Simulation summary

Calculations on neutral antisite In on the Al sublattice (In_Al) in trigonal AlInScN₃ in P3m1, No. 156 (24 atoms per supercell) with mBJ yield a calculated largest Eg near the Fermi energy of 2.551 eV and a calculated occupied-unoccupied gap of 2.551 eV.
With r2SCANh, we obtain for SnGeSiN4 in Pm a calculated largest Eg near the Fermi energy of 2.671 eV and a calculated occupied-unoccupied gap of 2.671 eV.
In the lab, Mg0.5Zn0.5O (alloy, P63mc) shows a band gap of 4.5 eV (film). With PBEsol, we obtain for trigonal ordered Mg₀.₅Zn₀.₅O in P3m1, No. 156 (ε_biaxial = +3%, strain plane (0001)) a calculated largest Eg near the Fermi energy of 1.678 eV and a calculated occupied-unoccupied gap of 1.678 eV.
With GFN1-xTB (tight binding), we obtain for a neutral C-site vacancy (V_C) (next to 3 Si and 1 Sn) in cubic ordered Sn₀.₁₂₅Si₀.₈₇₅C in F4̄3m, No. 216 (32 atoms per supercell) a calculated largest Eg near the Fermi energy of 0.596 eV and a calculated occupied-unoccupied gap of 0.000 eV.
Experimentally, SiC (P63mc) has a band gap of 3.0 eV (6H, 300 K). Calculations on moissanite-6H (SiC) with GFN1-xTB (tight binding) yield a calculated largest Eg near the Fermi energy of 2.267 eV and a calculated occupied-unoccupied gap of 2.267 eV.
Calculations on vanadium-site Hf (Hf_V) in tetragonal VNa₃O₄ in I4̄2m, No. 121 (+2.4% biaxial strain in the (001) plane, 1/4 doping) with HSE06 yield a calculated largest Eg near the Fermi energy of 4.613 eV, a calculated occupied-unoccupied gap of 0.664 eV, a M_tot per cell of 1 Bohr magnetons and a largest local magnetic moment (spin contribution) of 0.240 Bohr magnetons.
As measured, SnS2 (P-3m1) has a band gap of 2.1 eV (n-type). Calculations on S-site I (I_S) in 1T-SnS₂ (+1.6% biaxial strain in the (0001) plane, 1/18 doping) with PBE+D3(BJ) yield a calculated largest Eg near the Fermi energy of 1.223 eV and a calculated occupied-unoccupied gap of 0.000 eV.
Calculations on a neutral Ga-site vacancy (V_Ga) (site 1 of 3) in orthorhombic ordered Ga₀.₆Al₀.₄As₀.₈Sb₀.₂ in Imm2, No. 44 (30 atoms per supercell) with PBE yield a calculated largest Eg near the Fermi energy of 0.332 eV and a calculated occupied-unoccupied gap of 0.000 eV.
With PBE+D3(BJ), we obtain for a neutral Zn-site vacancy (V_Zn) in rhombohedral ordered Mg₀.₇₅Zn₀.₂₅O in R3̄m, No. 166 (32 atoms per supercell) a calculated largest Eg near the Fermi energy of 3.570 eV and a calculated occupied-unoccupied gap of 0.000 eV.
As measured, undoped ZnSe (wurtzite, P63mc) has a band gap of 2.83 eV (300 K). With PBE, we obtain for Se-site Cl (Cl_Se) in wurtzite ZnSe in P6₃mc, No. 186 (sublattice concentration 1/18) a calculated largest Eg near the Fermi energy of 1.536 eV and a calculated occupied-unoccupied gap of 0.000 eV.
Calculations on a neutral Si interstitial (Siᵢ) in trigonal SnSi₅C₆ in P3m1, No. 156 (48 atoms per supercell) with HSE06 (remark: doubtful: the moment doesn't fit the electron count, so bands are partly filled on this k-mesh) yield a calculated largest Eg near the Fermi energy of 0.334 eV, a calculated occupied-unoccupied gap of 0.000 eV, a M_tot per cell of 1.499 Bohr magnetons and a largest local magnetic moment (spin contribution) of 0.516 Bohr magnetons.
With HSEsol, we obtain for a neutral Se-site vacancy (V_Se) (site 5 of 7) in trigonal ordered WSe₁.₇₅Te₀.₂₅ in P3m1, No. 156 (36 atoms per supercell) a calculated largest Eg near the Fermi energy of 0.871 eV and a calculated occupied-unoccupied gap of 0.871 eV.
Calculations on a neutral W-site vacancy (V_W) in hexagonal ordered W₀.₅Mo₀.₅O₂ in P6̄m2, No. 187 (24 atoms per supercell) with LDA yield a calculated largest Eg near the Fermi energy of 0.357 eV and a calculated occupied-unoccupied gap of 0.000 eV.
Calculations on triclinic ordered Ge₀.₄Si₀.₆ in P1̄, No. 2 with RPBE yield a calculated largest Eg near the Fermi energy of 0.466 eV and a calculated occupied-unoccupied gap of 0.466 eV.
With LAK, we obtain for neutral antisite Bi on the S sublattice (Bi_S) (next to 3 Bi, 2 In and 1 Sb) in a sheet of InBi₂SbS₂Te₄ (20 atoms per supercell) (remark: doubtful) a calculated largest Eg near the Fermi energy of 0.514 eV.
Measurements on In2Ba2O5 (Ima2) find an optical gap of 2.94 eV (at an unstated temperature, by diffuse reflectance spectroscopy, on a polycrystal). With LDA, we obtain for a neutral O-site vacancy (V_O) (site 1 of 3) in orthorhombic In₂Ba₂O₅ (36 atoms per supercell) a calculated largest Eg near the Fermi energy of 1.327 eV and a calculated occupied-unoccupied gap of 1.327 eV.
Calculations on monoclinic SnMgO₂ in Pm, No. 6 with PBEsol+D3(BJ) yield a calculated largest Eg near the Fermi energy of 1.536 eV and a calculated occupied-unoccupied gap of 1.536 eV.
Calculations on monoclinic ordered Ge₀.₇Si₀.₃ in Cm, No. 8 with GFN1-xTB (tight binding) yield a calculated largest Eg near the Fermi energy of 0.247 eV and a calculated occupied-unoccupied gap of 0.247 eV.
Measurements on HgAgAsS3 (Cc) find an optical gap of 1.9 eV (at an unstated temperature). With r2SCAN, we obtain for monoclinic HgAgAsS₃ in Cc, No. 9 a calculated largest Eg near the Fermi energy of 1.477 eV and a calculated occupied-unoccupied gap of 1.477 eV.
In the lab, undoped TiO2 (rutile, P42/mnm) shows a band gap of 3.0 eV (direct). With PBE0, we obtain for a neutral O interstitial (Oᵢ) in rutile TiO₂ (24 atoms per supercell) a calculated largest Eg near the Fermi energy of 4.298 eV and a calculated occupied-unoccupied gap of 4.298 eV.
With r2SCAN, we obtain for triclinic ordered Ge₀.₆₂₅Si₀.₃₇₅ in P1, No. 1 a calculated largest Eg near the Fermi energy of 0.522 eV and a calculated occupied-unoccupied gap of 0.522 eV.
When undoped PbSe (cubic, Fm-3m) is measured, the band gap is 0.27 eV (300 K). With mBJ, we obtain for Se-site Cl (Cl_Se) in rock-salt PbSe (sublattice concentration 1/16) a calculated largest Eg near the Fermi energy of 0.598 eV and a calculated occupied-unoccupied gap of 0.000 eV.
Calculations on a neutral O-site vacancy (V_O) (site 6 of 6) in trigonal Zn₅MgO₆ in P3m1, No. 156 (36 atoms per supercell) with HSE06@PBE yield a calculated largest Eg near the Fermi energy of 1.289 eV and a calculated occupied-unoccupied gap of 1.289 eV.
Calculations on a neutral Sc vacancy (site 2 of 2) in Sc3InN4 in Cmmm (32-atom cell) with HSE03 (remark: doubtful) yield a calculated largest Eg near the Fermi energy of 0.715 eV, a M_tot per cell of 3 Bohr magnetons and a largest local magnetic moment (spin contribution) of 0.416 Bohr magnetons.